DFT results

HSE06 predicts that dolomite-type BaTi(BO3)2 (R-3) has a computed minimum direct band gap of 4.23 eV.
r2SCAN+rVV10 gives elpasolite cesium sodium lanthanum bromide a ρ of 4.00 g/cm3, an E<sub>hull</sub> (compound itself excluded from the hull) of 24 meV/atom and a cohesion energy of 3.69 eV/atom. Experimentally, Cs2NaLaBr6 (elpasolite) has a density of 3.9 g/cm³ (approximate value, Ce-doped).
r2SCAN gives orthorhombic Li1 Mn1 N1 (Fddd) a net magnetization of 0.00 μB per atom.
HSE06 gives hexagonal rubidium hexafluorotitanate (Rb<sub>2</sub>TiF<sub>6</sub>) (P6<sub>3</sub>mc) a computed minimum direct band gap of 7.26 eV.
r2SCAN gives orthorhombic Fe1 K2 Na1 O2 (Ama2) a ρ of 2.60 g/cm3, an E<sub>hull</sub> (compound itself excluded from the hull) of 61 meV/atom and a cohesion energy of 3.43 eV/atom.
HSE06 gives MgBe2O3 (Cc) a V/N of 8.2 Å3/atom.
r2SCAN+rVV10 gives RbBi2CuTe2Se2 (Cmcm) a V/N of 30.6 Å3/atom.
PBE predicts that Cs2NaVS4 (Fddd) has a computed energy band gap of 1.69 eV.
rev-vdW-DF2 predicts that Pt3Bi4Te2 (P31m) has a net magnetization of 0.00 μB per atom.
a Pourbaix diagram (r2SCAN+U, with tabulated energies of ions and oxides) predicts that rhombohedral cobalt metastannate (CoSnO<sub>3</sub>) (R-3) has a max. dissolved or volatilized atom fraction (O and H not counted, pH 0, E = 1.23 to 1.8 V) of 50 %, a V(O-containing solid products)/V(parent) at maximum ΔG<sub>pbx</sub> over 1.23 to 1.8 V, pH 0 of 0.6 and a max. ΔG<sub>pbx</sub> (pH 0, 1.23 to 1.8 V) of 0.26 eV/atom.
r2SCANh gives tetragonal As2 Ca1 Li2 (I4/mmm) a net magnetization of 0.00 μB per atom.
HSE06 predicts that monoclinic Lu1 Sc1 Te4 Zn1 (C2/m) has a computed minimum direct band gap of 1.16 eV.